DFT results

When B2 Ca1 Se4 in Cccm, no. 66 is calculated with SevenNet-0 (machine-learned potential), the mean atomic volume is 21 Å³ per atom.
We ran BEEF-vdW on Ag5 Au3 V2 in Amm2, no. 38 and found that its mean atomic volume is 18 Å³ per atom.
We ran HISS on Al2 Ir3 Mn3 Ta3 Tl1 in Imm2, no. 44 ((001) in-plane biaxial strain of -0.75%) and found that its mean atomic volume is 14 Å³ per atom.
When Fe1 Sc1 in Pm-3m, no. 221 is calculated with r2SCAN (remark: doubtful), the mean atomic volume is 17 Å³ per atom.
We ran HSE06 on Ge1 I2 Sr4 Te1 in P2/m, no. 10 and found that its mean atomic volume is 39 Å³ per atom.
When As1 Ga2 In3 P4 in Imm2, no. 44 is calculated with HSE06, the mean atomic volume is 24 Å³ per atom.
We ran LDA on Cd4 Se5 Zn1 in I-4m2, no. 119 and found that its mean atomic volume is 26 Å³ per atom.
When Ag1 Al1 Cu1 Pt1 in Pmmm, no. 47 is calculated with OFR2, the mean atomic volume is 14 Å³ per atom.
We ran LDA on Ba1 La1 O6 Sc2 in Fm-3m, no. 225 and found that its mean atomic volume is 13 Å³ per atom.
When Ba2 La1 Nb1 O6 in C2/m, no. 12 (uniaxial strain ∥ [100]: +2%) is calculated with HSE06, the mean atomic volume is 16 Å³ per atom. Measurements on unstrained Ba2 La1 Nb1 O6 (C2/m) find a volume of 16.10 Å³/atom (diffraction).
We ran r²SCAN-L on AgAlSO5 in C2/c and found that its mean atomic volume is 11 Å³ per atom.
We ran LDA on Au2 Cu3 Sn1 in C2/m, no. 12 ((010) in-plane biaxial strain of -1%) (remark: doubtful: it relaxed to a cell whose proportions differ from the given one's by over 8%) and found that its mean atomic volume is 15 Å³ per atom.
When C1 Sc2 Se1 in P63/mmc, no. 194 is calculated with r²SCAN+D3(BJ)-ATM+SOC, the mean atomic volume is 16 Å³ per atom.
When bct indium is calculated with vdW-DF3-opt2, the mean atomic volume is 27 Å³ per atom. In experiments on it, the volume is 26.02 Å³/atom (diffraction).
When Ag1 Ba1 Lu1 Se3 in Cmcm, no. 63 is calculated with PET-OMAD-S (machine-learned potential), the mean atomic volume is 26 Å³ per atom.
When Nb2Pd in Fmmm (-1% biaxial strain in the (100) plane) is calculated with rev-vdW-DF2, the mean atomic volume is 17 Å³ per atom.